Simulation summary

Ti₂Cl₃I₂Br [Pm, #6] by r²SCAN => net magnetic moment 0.00 μB per atom
Fe₃Co₂Ni [Cmmm, #65] by RPBE => net magnetic moment 2.10 μB per atom
FeB [Cmcm, #63], (001) face, 8.9 Å slab by GGA-PBE => net magnetic moment 0.67 μB per atom
CrSi [P213] by GGA-PBE => net magnetic moment 0.21 μB per atom
tetrataenite (FeNi) by WC => net magnetic moment 1.56 μB per atom [observed: Fe0.5Ni0.5 (alloy, Fm-3m): saturation moment per atom 1.69 μB (experimental value quoted from Swartzendruber et al.)]
Co [Fm-3m, #225] by GGA-PBEsol => net magnetic moment 1.63 μB per atom [observed: saturation moment per atom 1.7 μB (close-packed cubic)]
SnCrTe₃, sheet by GGA-PBEsol => net magnetic moment 0.60 μB per atom
CoPt [R-3m, #166], (11-20) face, 6.6 Å slab by DFT-LDA => net magnetic moment 1.12 μB per atom
TiVO4 [Cmmm], (100) surface, 12.9 Å film by GGA-PBE => net magnetic moment 0.17 μB per atom
L12 MnNi3 [Pm-3m], (111) surface, 6.1 Å film by GGA-PBEsol => net magnetic moment 1.28 μB per atom
γ′-Ni₃Ga, (111) face, 6.1 Å slab by GGA-PBEsol => net magnetic moment 0.19 μB per atom
CoFe [Pm-3m, #221] by GGA-PBE => net magnetic moment 2.18 μB per atom [observed: saturation moment per atom 2.5 μB (0 K)]
Fe [Fm-3m, #225], (001) face, 3.4 Å slab by vdW-DF-cx => net magnetic moment 2.69 μB per atom
CrBr₂Cl, sheet by GGA-PBEsol => net magnetic moment 0.75 μB per atom
rock-salt NiO, (001) face, 4.1 Å slab by LDA+U (remark: not the ground state) => net magnetic moment 1.00 μB per atom
NiO₈Cl₂ [R-3, #148], sheet, 2-layer by LDA+U => net magnetic moment 0.18 μB per atom
Mn₂ZrSnO₆ [R3, #146] by GGA-PBE (remark: not the ground state) => net magnetic moment 1.00 μB per atom
YFe₂B₂ [I4/mmm, #139], (100) face, 7.2 Å slab by vdW-DF-cx => net magnetic moment 0.52 μB per atom
YMn₆Sn₆ [P6/mmm, #191] by GGA-PBE => net magnetic moment 0.99 μB per atom
CoAl₆, (100) film, roughly 9 Å in thickness, a {310} face of the cubic parent, outermost aluminum substituted with iron by r2SCAN+rVV10 (remark: doubtful) => net magnetic moment 0.25 μB per atom
Ni [Fm-3m], (001) surface, 5.3 Å film by r²SCAN => net magnetic moment 0.76 μB per atom
PtCrSb₂ [P-3m1, #164] by GGA-PBEsol => net magnetic moment 0.83 μB per atom
MoFe₂B₄ [Immm, #71], (001) face, 18.8 Å slab by r²SCAN => net magnetic moment 0.38 μB per atom
CoPd₅I₂ [I4/mmm, #139] by DFT-LDA => net magnetic moment 0.48 μB per atom
CoCu [R-3m, #166] by PBE+rVV10L => net magnetic moment 0.79 μB per atom
PdNi [R-3m, #166], (11-20) face, 8.0 Å slab by DFT-LDA => net magnetic moment 0.55 μB per atom
tetragonal Fe2As [P4/nmm], (100) surface, 7.3 Å film by GGA-PBE => net magnetic moment 1.59 μB per atom
Fe₂CoNi [Cm, #8], (010) face, 5.0 Å slab by GGA-PBE => net magnetic moment 2.00 μB per atom
TiCrN₂ [P4/mmm, #123], (110) face, 4.2 Å slab by GGA-PBEsol => net magnetic moment 0.49 μB per atom
Ni₃Fe, (111) film, ~10 Å thick, outermost Ni replaced by Co by LDA (VWN) => net magnetic moment 1.49 μB per atom
VFeSb [F-43m, #216], (110) face, 6.1 Å slab by GGA-PBE (remark: doubtful) => net magnetic moment 0.01 μB per atom
1T-FeCl₂ [P-3m1, #164] by LDA (VWN) => net magnetic moment 1.33 μB per atom [observed: FeCl2 (R-3m): saturation moment per atom 1.467 μB (single crystal, in a saturating field, 4.2 K, saturation magnetisation above the metamagnetic transition)]